Computed values

1. α′-V2NaO5: DFT-r2SCAN mean atomic volume 12 Å³/atom [experimental value: volume 12.25 Å³/atom (295 K, diffraction)]